Simulation summary

Calculations on LiBaAlSb2 [I-4m2] with MGGAC yield a direction-averaged hole mass mh (harmonic mean) of 0.437 mₑ.
Calculations on Sn3Si2C3 [Fmm2] (using the Ge3Si2C3 cell parameters) with PBEsol yield a computed bandgap of 0.00 eV.
Calculations on CsSnH [P2_1/m] with PBEsol+SOC yield an average volume per atom of 32.3 Å^3/atom.
With r2SCAN, we obtain for CaMg2N2 [P-3m1] a lattice parameter a of 3.530 Å, a c lattice constant of 6.059 Å, a crystal density of 2.963 g cm⁻³, an average nearest-neighbor distance of 2.212 Å and a mean Ca–neighbor distance (6 nearest neighbors) of 2.606 Å. As measured, it has a = 3.54, c = 6.091 Å.